When TiTaWAl (P4mm) is calculated with HSE06, the density of states within about 0.4 eV of the Fermi energy is 0.395 states/eV per atom.

When YScAg2S4 (Cmm2) is calculated with HSE06, the calculated bandgap is 1.97 eV.

We ran r2SCAN+SOC on Cs4Rb2PAs (P-6m2) and found that its E_form is -0.37 eV atom⁻¹.

We ran PET-OMat-S (machine-learned potential) on zinc-blende GaSb (F-43m) (at 3 GPa) and found that its mean phonon thermal conductivity κph at a temperature of 300 K is 25.91 W/m·K and its Tr(κL)/3 at room temperature with zero isotopic mass variance is 26.68 W/m·K. As measured, GaSb (zincblende, F-43m) at ambient pressure has a thermal conductivity of 0.32 W/(cm K) (single crystal, 300 K).

When Ge2STe (R3m) (at 2 GPa) is calculated with rVV10, the average volume per atom is 24.2 Å³ per atom.

When LaCu2InO4 (P-3m1) is calculated with AM05, the bulk modulus is 109 GPa.

We ran HSE06 on Mg2HgZnS4 (P3m1) (at 4 GPa) and found that its calculated direct gap Eg,dir is 2.288 eV.

We ran optB88-vdW on Bi2Te3-type indium(III) telluride (+4.5% uniaxial strain parallel to [11-20]) and found that its average volume per atom is 32.9 Å³ per atom. Experimentally, unstrained In2Te3 (F-43m) has a volume of 35.18 Å³/atom (diffraction).

We ran PBEsol on W2FeB2 (Immm) and found that its density of states within about 0.2 eV of the Fermi energy is 0.537 states/eV per atom, its GH is 214.8 GPa, its polycrystalline Young's modulus (Hill) is 538.3 GPa, its VRH Poisson's ratio is 0.253, its longitudinal wave speed cL in a polycrystal is 6.675 km/s and its transverse sound velocity vt of the polycrystalline aggregate is 3.837 km/s.

When Rh3NiGa2 (P-3m1) is calculated with HSE06, the lowest Γ-point phonon frequency excluding acoustic modes (imaginary reported as negative) is 149.8 cm-1.

We ran r2SCAN on Ga5B3Sb8 (R3m) and found that its density of states within about 0.4 eV of the Fermi energy is 0.047 states/eV per atom.

When TiNiAs (P6_3/mmc) is calculated with PBEsol, the density of states within about 0.2 eV of the Fermi energy is 0.780 states/eV per atom.

When Sc2Y3AlN6 (Cmmm) is calculated with PET-OMAD-S (machine-learned potential) (remark: without LO-TO splitting), the highest-frequency Γ mode without LO–TO splitting is 598 cm-1.

When Ti5TaAl2C4 (P3m1) is calculated with HSE06, the average volume per atom is 12.6 Å³ per atom.

We ran MACE-MPA-0 (machine-learned potential) on Mn2FeAl (P4/mmm) (on the lattice of Mn2FeGa) and found that its lowest Γ-point phonon frequency excluding acoustic modes (imaginary reported as negative) is 124.9 cm-1.

When LaPt2As2 (I4/mmm) is calculated with r2SCAN, the bulk resistivity at room temperature is 29.1 μΩ-cm.

We ran PET-OMAD-S (machine-learned potential) on InAuSb2 (Pmm2) and found that its average volume per atom is 24.3 Å³ per atom.

When MgCdZn2S4 (P-42m) (under biaxial strain of -2% in the (001) plane) is calculated with LDA, the E_strain is 3.844 meV per atom and the average in-plane stress (tensile positive) is -1.516 GPa.

When MgHg4S4Se (R3m) (under biaxial strain of +0.8% in the (0001) plane) is calculated with r2SCAN, the calculated bandgap is 0.18 eV.

We ran HSE06 on CrBiO4 (C2/c) (remark: doubtful: it relaxed to a cell whose proportions differ from the given one's by over 8%) and found that its magnetic moment is 0.17 μ_B/atom.

When TlGa4AlSb6 (P3m1) is calculated with LDA, the E_form is -0.09 eV atom⁻¹.

We ran DSH on Zn2ScIn3O8 (R-3m) and found that its calculated bandgap is 4.63 eV.

When calcium metaniobate (C2/m) (cell parameters taken from CaV2O6) is calculated with HSE06, the calculated direct gap Eg,dir is 5.565 eV.

When gallium niobate (Pnc2) is calculated with LDA, the calculated bandgap is 3.07 eV.

When wolframite-type indium vanadate (under biaxial strain of -1.5% in the (100) plane) is calculated with HSE06, the calculated bandgap is 3.14 eV.

When Ni2AuCd (P4/mmm) (-1% uniaxial strain parallel to [100]) is calculated with r2SCAN, the average volume per atom is 14.2 Å³ per atom.

When MgHg3Ir2Cu6 (R3m) is calculated with r2SCAN, the average volume per atom is 15.0 Å³ per atom.

When Ag3BiTe4 (I4/mmm) is calculated with mBEEF (remark: doubtful: it includes the strain energy of another functional's geometry), the E_form is -0.05 eV atom⁻¹.

When BaSrPd2P2 (P-3m1) is calculated with r2SCAN, the ρph(300 K) in the ab plane is 19.14 μΩ-cm, the phonon-induced electrical resistivity in the c direction at room temperature is 948.2 μΩ-cm, the EPC constant λ is 0.574 and the electron mean free path (EMFP) at room temperature is 7.779 nm.

When CrB-type niobium monoboride is calculated with LDA, the E_form is -0.80 eV atom⁻¹.

When LiCrBr4 (I-4) is calculated with AM05, the density of states within about 0.4 eV of the Fermi energy is 0.500 states/eV per atom and the largest on-site spin moment is 3.043 Bohr magnetons.

We ran r2SCAN on Pb2SbAsO4I2 (Amm2) (remark: doubtful) and found that its directionally averaged hole effective mass (harmonic mean) is 0.994 mₑ.